Computed values

Within LDA, tetragonal strontium platinum hydride (Sr2PtH4) (space group I4/mmm) (remark: doubtful: it includes the strain energy of another functional's geometry) is found to have a formation energy from the elements of -0.70 eV per atom. trigonal RhAgNiAl5 intermetallic (space group P3m1) (P = 4 GPa) was studied in HSE12s, where its D(E) averaged from about 0.2 eV below to about 0.2 eV above E_F equals 0.187 states/eV per atom. Within MACE-MPA-0 (machine-learned potential), orthorhombic LuTiNO2 (space group Imma) is found to have a formation energy from the elements of -2.70 eV per atom. monoclinic lead tin zinc selenide (Pb2SnZnSe4) (space group Pm) was studied in r²SCAN, where its m_e* equals 0.48 m0. tetragonal Mg2Zr2PdAuIn2 (space group P-4m2) was studied in SevenNet-l3i5 (machine-learned potential), where its min. optical phonon freq. at Γ (imag. as negative) equals -42.77 cm⁻¹. Within PBEsol, tetragonal Ru3Co3Ni intermetallic (space group I4mm) ((001) in-plane biaxial strain of -4.5%) is found to have a spin polarisation near the Fermi level of -7.91 %, a maximum site-projected spin moment of 1.104 Bohr magnetons, a total energy per atom referenced to zero strain of 69.86 meV/atom and an average in-plane stress (tensile positive) of -22.92 GPa. monoclinic mercury thallium lead bromide (HgTl2PbBr4) (space group C2/m) (-1.5% (100) biaxial strain, out-of-plane dimension fixed) was studied in r²SCAN, where its average nearest-neighbor distance ⟨d_NN⟩ equals 3.113 Å, its shortest Hg nearest-neighbour distance equals 3.452 Å and its maximum first-shell bond length around mercury equals 3.790 Å. Within PBEsol, rhombohedral CoAgNi5 intermetallic (space group R3m) is found to have a formation energy from the elements of 0.14 eV per atom. orthorhombic Ti2PtAl3 intermetallic (space group Cmmm) (+4.5% shear deformation between [100] and [010]) was studied in r²SCAN+rVV10, where its D(E) averaged from about 0.2 eV below to about 0.2 eV above E_F equals 0.615 states/eV per atom. Within r²SCAN, rhombohedral W2MoCo intermetallic (space group R-3m) is found to have an average volume per atom of 14.9 Å³/atom. cubic lanthanum nickel oxide (LaNiO3) (space group Pm-3m) was studied in r²SCAN, where its formation energy from the elements equals -2.44 eV per atom. tetragonal MgCdCo2Ni2In2 (space group P-4m2) (P = 8 GPa) was studied in r²SCAN (remark: doubtful), where its average volume per atom equals 14.0 Å³/atom. β-Mg2SiO4 was studied in HSE06, where its unit-cell edge length a equals 5.697 Å, its lattice parameter b equals 11.43 Å, its length of lattice vector c equals 8.251 Å, its ρ_calc equals 3.479 g/cm³ and its average nearest-neighbor distance ⟨d_NN⟩ equals 1.779 Å. In experiments on it, a = 5.689, b = 11.483, c = 8.253 Å (diffraction, on the paper's own axes) and the density is 3480 kg/m³ (β-phase). Within BEEF-vdW, monoclinic Os3Pd4 intermetallic (space group C2/m) is found to have a D(E) averaged from about 0.2 eV below to about 0.2 eV above E_F of 1.103 states/eV per atom. orthorhombic scandium tin bromide (ScSnBr5) (space group Immm) was studied in PET-MAD-S 1.6 (machine-learned potential), where its formation energy from the elements equals -1.48 eV per atom. Sn4C2TeSe (space group P-6m2) (at 6 GPa) was studied in HISS, where its average volume per atom equals 18.6 Å³/atom. Within GW (G0W0@r²SCAN), monoclinic TlAlPAs (space group Cm) is found to have a theoretical band gap of 0.86 eV. Within PBEsol, Ca3FeN3 (space group Cmcm) is found to have a ρ_calc of 3.526 g/cm³, an average nearest-neighbor distance ⟨d_NN⟩ of 2.016 Å, a unit-cell edge length a of 8.339 Å, a lattice parameter b of 9.941 Å, a length of lattice vector c of 4.956 Å and an average distance from the Fe site to its 3 nearest neighbors of 1.764 Å. Within HSE06+D3(BJ), monoclinic C7H4I2Se (space group P21/m) is found to have a theoretical min. direct gap of 1.489 eV. Within PET-OMat-S (machine-learned potential), rhombohedral H6FeO3F3 (space group R3m) (remark: not the ground state; doubtful: it relaxed to a cell whose proportions differ from the given one's by over 8%) is found to have an average volume per atom of 10.6 Å³/atom. Within PET-OMat-S+D3(BJ) (machine-learned potential), trigonal molybdenum chloride (MoCl6) (space group P-31m) (P = 2 GPa) is found to have an average volume per atom of 22.4 Å³/atom. Within SevenNet-0 (machine-learned potential), MgZn7S5Se3 (space group P3m1) (remark: without LO-TO splitting) is found to have a highest phonon wavenumber at q = 0 (without LO–TO splitting) of 336 cm⁻¹. Within r²SCAN+rVV10, tetragonal WSiSe (space group P4/nmm) is found to have an average volume per atom of 17.5 Å³/atom. monoclinic TlAsP2Se6 (space group P21) was studied in MACE-MPA-0 (machine-learned potential), where its min. optical phonon freq. at Γ (imag. as negative) equals 18.76 cm⁻¹.